[vdW-DF-cx] 2H-molybdenum ditelluride, free-standing 2D crystal, 1 ML: computed band gap E_g = 1.10 eV [experiment: MoTe2 (P63/mmc): optical gap 1.1 eV (nanostructure, 1 layer, absorption spectrum)]
[DFT-LDA] CoPtAl2 (P4/mmm), (110) surface, 8.5 Å film: computed band gap E_g = 0.00 eV
[HSE] lead nickel tungstate (Fm3̄m, No. 225): computed band gap E_g = 3.71 eV
[WC] AsNbSi, film, in (100) orientation,, approx. thickness 10 Å, Ga instead of the outermost As: computed band gap E_g = 0.00 eV